Calculated properties

crystal; symmetry; method; volume per atom [A^3/atom]; lab value
trigonal ordered In0.5Ga0.5S; P-3m1, No. 164; r2SCAN+rVV10; 23.9; -
HfNb3N4; Imm2; DFT (PBE); 11.0; -
4H-germanium; -; DFT (PBEsol); 23.0; Ge (Fd-3m): volume 22.64 Å³/atom (298 K, diffraction)
monoclinic HfSe2Te2Zr; Pm, No. 6; PBE+D3(BJ); 26.5; -